First-principles data

HfSnZr<sub>2</sub>O<sub>6</sub>Te<sub>2</sub> (Fmm2, no. 42)
functional: PBEsol
cell volume per atom: 19.1 Å³/atom

PtSe<sub>2</sub> (Pa-3, no. 205)
functional: PBE+D3(BJ)
cell volume per atom: 19.5 Å³/atom
measured: PtSe2 (P-3m1): volume 20.18 Å³/atom (diffraction)

ordered GaSe<sub>0.25</sub>S<sub>0.75</sub> (P3m1, no. 156)
functional: PET-OMAD-S+D3(BJ) (machine-learned potential)
cell volume per atom: 20.9 Å³/atom

Hf<sub>3</sub>Ta<sub>3</sub>C<sub>4</sub> (P-3m1, no. 164), P = 5 GPa
functional: PBEsol
cell volume per atom: 13.5 Å³/atom

Ba<sub>2</sub>TiTaO<sub>6</sub> (P4/mmm, no. 123), P = 12 GPa
functional: PBEsol
cell volume per atom: 12.4 Å³/atom

CdCoO<sub>2</sub> (P4/mmm, no. 123)
functional: PBE
remark: not the ground state
cell volume per atom: 11.9 Å³/atom

BaSrTi2O6 (I4mm), -2% uniaxial strain along [100]
functional: PBEsol
cell volume per atom: 12.2 Å³/atom

ScVHg (I4mm)
functional: PBEsol
remark: not the ground state
cell volume per atom: 18.2 Å³/atom

AuGaSeTe (R3m, no. 160)
functional: SevenNet-0 (machine-learned potential)
cell volume per atom: 28.7 Å³/atom

LiAg2Cd (Fm-3m)
functional: PET-MAD-S 1.6 (machine-learned potential)
cell volume per atom: 17.5 Å³/atom

In4AlPAs4 (Cm), -2% biaxial strain in the (010) plane
functional: r2SCAN
cell volume per atom: 26.0 Å³/atom

ordered CuTe<sub>0.5</sub>Se<sub>0.5</sub> (P-6m2, no. 187)
functional: PBEsol
cell volume per atom: 21.9 Å³/atom